Simulation summary

| formula | space group | case | experiment | functional | remark | result |
|---|---|---|---|---|---|---|
| As₂Ga₃In₂P₃ | R3m, rhombohedral | - | - | HSE06 hybrid DFT | - | volume per atom 24 Å³/atom |
| strontium tin oxide (SrSnO₃) | R3̄, rhombohedral | - | SrSnO3 (Pnma): volume 13.07 Å³/atom (diffraction) | DFT (PBEsol) | - | volume per atom 15 Å³/atom |
| Pt | - | - | a = 3.92 Å (fcc), density 21.45 g/cm³ (native platinum) | r2SCAN meta-GGA | - | cell length a 3.944 Å; volumetric mass density 21.13 g/cm^3; average nearest-neighbor distance 2.789 Å; avg. distance from Pt to its 12 NNs 2.789 Å |
| RbPdO6Br | P312 | - | - | GW (G0W0 from HSE06) | - | theoretical bandgap 4.1 eV |
| B₂Ba₂O₆Sr | R3̄m, rhombohedral | - | - | AM05 | - | volume per atom 15 Å³/atom |
| MgLuPt2Al2 | P-3m1 | - | - | rev-vdW-DF2 | doubtful: it includes the strain energy of another functional's geometry | heat of formation -0.9 eV atom⁻¹ |
| C₅Si₄V | P3m1, trigonal | - | - | HLE17 | - | density of states within about 0.2 eV of the Fermi energy 0.123 states/eV per atom; spin polarization near the Fermi level 100 %; largest atomic spin magnetic moment 1.236 μ_B |
| C₂LiLuO₆ | R3̄, rhombohedral | uniaxially strained by +2.4% along [0001] | - | MACE-MPA-0 (machine-learned potential) | - | volume per atom 11 Å³/atom |
| B₃N₂P | C222, orthorhombic | - | - | GFN1-xTB (tight binding) | without LO-TO splitting | highest phonon wavenumber at q = 0 (without LO–TO splitting) 1053 cm^-1 |
| CdLiNaO₄Ti | I4̄, tetragonal | - | - | DFT (PBEsol) | - | bulk modulus B0 67 GPa |
| barium aluminum bismuth oxide (Ba₂AlBiO₆) | Fm3̄m, cubic | - | - | r2SCAN meta-GGA | - | softest optical mode frequency at q = 0 (negative if unstable) 113.6 cm^-1 |
| CuAuZnPbSe4 | I-4 | - | - | BEEF-vdW | - | density of states within about 0.2 eV of the Fermi energy 0.492 states/eV per atom |
| MgZn4SeTe4 | Imm2 | +2.4% uniaxial strain along [001], other dimensions held | - | r2SCAN meta-GGA | - | softest optical mode frequency at q = 0 (negative if unstable) 39.20 cm^-1; ε∞ (isotropic average) 6.974; directionally averaged long-wavelength refractive index 2.641 |
| lanthanum yttrium arsenide (La₃YAs₄) | Cmmm, orthorhombic | - | - | r2SCAN meta-GGA | - | heat of formation -1.8 eV atom⁻¹ |
| S₃Sc₂SeY₂ | Pm, monoclinic | - | - | SCAN | doubtful: it includes the strain energy of another functional's geometry | heat of formation -2.1 eV atom⁻¹ |
| intermetallic V₅Pd | Cmmm, orthorhombic | - | - | DFT (PBEsol) | - | density of states within about 0.2 eV of the Fermi energy 0.899 states/eV per atom |